First-principles data

Formula  Space group  Case  Theory  Remark  Result  experiment
WMoSe4  Pmma, orthorhombic  neutral selenium vacancy defect (next to 2 Mo and 1 W), 24-atom cell, from the pure elements  DFT-LDA  doubtful: it includes the strain energy of another functional's geometry  energy of formation 3.59 eV  -
wurtzite gallium nitride  -  substitutional lead impurity at the gallium site, 1 in 18  DFT-LDA  -  total spin magnetic moment of the cell 0.906 Bohr magnetons; highest spin magnetic moment among all atomic sites 0.122 Bohr magnetons  -
Pb2SSe  R-3m, rhombohedral  -  HSE06@PBE  -  calculated electronic band gap 0.57 eV  PbS0.5Se0.5 (alloy, Fm-3m): band gap 0.33 eV (300 K)
BaAg2SnSe4  I222, orthorhombic  -  GGA-PBE  -  calculated electronic band gap 0.20 eV  band gap 1.42 eV (298 K, diffuse reflectance)
ZrBeSi  P63/mmc  (11-20) surface, 7.4 Å film  GGA-PBEsol  -  vacuum work function 4.55 eV  -
cadmium chloride (CdCl2)  R-3m, rhombohedral  -  r²SCAN+D4  -  E_form -1.39 eV/atom  formation enthalpy -391 kJ/mol, or -1.351 eV/atom (298 K)
RuCu2Al6  Cmmm, orthorhombic  substitutional lead impurity at the aluminum site (next to 2 Cu and 2 Ru), 8.33% Pb  GGA-PBEsol  -  a-axis lattice constant 5.824 Å; cell length c 5.876 Å; average distance from the dopant site to its 4 nearest neighbors 2.653 Å; relative change in volume per atom 3.549 %  -
SnBiSbTe4  R3m, rhombohedral  -  rev-vdW-DF2  doubtful: the gap is so narrow that the bands may be inverted  hole effective mass (harmonic mean over directions) 0.065 m_e  -